Simulation summary

YSc4CuS8 (space group R3m), As-on-S substitution (next to 1 Cu and 3 Sc), 1/16 substitution
functional: DFT (r2SCAN)
substitution energy: 2.82 eV

YMn2B2 (space group I4/mmm)
functional: PBEsol+SOC
net magnetic moment: 0.32 μB per atom

Fr2ZnSe2 (space group Ibam), neutral Se vacancy, 30-site supercell, all Δμ = 0 relative to the elemental phases
functional: DFT (r2SCAN)
formation energy: 3.74 eV

avogadrite (KBF4) (space group Pnma), (100) surface, 8.6 Å film
functional: rev-vdW-DF2
ionization potential: 8.50 eV

Cs2CaCl2I2 (space group I4/mmm), (100) surface, 5.4 Å film
functional: hybrid DFT (HSE06)
surface energy: 0.16 J/m²

CaCu4Zn4, (101) film, about 11 Å thick (on the ordered crystal's own axes), with Au for the outermost Cu
functional: DFT (PBEsol)
density of states within about 0.2 eV of the Fermi level: 0.432 states/eV per atom

anti-NiAs-type NbN, H-on-N substitution, 1/18 substitution
functional: r²SCAN+D3(BJ)+SOC
density of states within about 0.4 eV of the Fermi level: 0.267 states/eV per atom

orthorhombic AgInSe2
functional: DFT (r2SCAN)
computed band gap: 0.49 eV
observed: AgInSe2 (chalcopyrite, I-42d): band gap = 1.23 eV (100 K, optical absorption)